Calculated properties

formula	symmetry	case	functional	result	observed
B₆Ga₂N₅P₃	P3m1	on the lattice of Al2B6N5P3	HSE06	calculated smallest direct gap 1.187 eV	-
Ag3SiF7	Cm	-	PBEsol	calculated smallest direct gap 1.388 eV	-
BiK₃MgO₆Zn	C2	-	r²SCAN	calculated smallest direct gap 2.196 eV	-
Cu3AsS4	Pmn21	-	HSE12s	calculated smallest direct gap 1.677 eV	smallest direct gap 1.44 eV (optical and photocurrent spectra)
Pt₂SbTi₂Tl	I4̄2d	-	DD-RSH-CAM	calculated smallest direct gap 0.919 eV	-
HgSTe₃Zn₃	R3m	-	HISS	calculated smallest direct gap 0.869 eV; hole mass (harmonic mean over directions) 0.253 m_e	-
S₄Se₆Sn₄Ti	P3m1	-	r2SCAN0	calculated smallest direct gap 2.122 eV	-
ordered MoS₁.₅Se₀.₅	P3m1	-	optB86b-vdW	calculated smallest direct gap 1.281 eV	-
KSe₂Y	P3̄m1	-	rev-vdW-DF2	calculated smallest direct gap 2.355 eV	-
AlB₄N₅	Imm2	at 12 GPa	HSE06	calculated smallest direct gap 4.713 eV	-
Br₃Li₆N	P3̄m1	-	HSE06	calculated smallest direct gap 3.111 eV	-
BaCl₂O₄Sb₂Sr	Amm2	-	GW (G₀W₀@r2SCAN)	calculated smallest direct gap 4.711 eV	-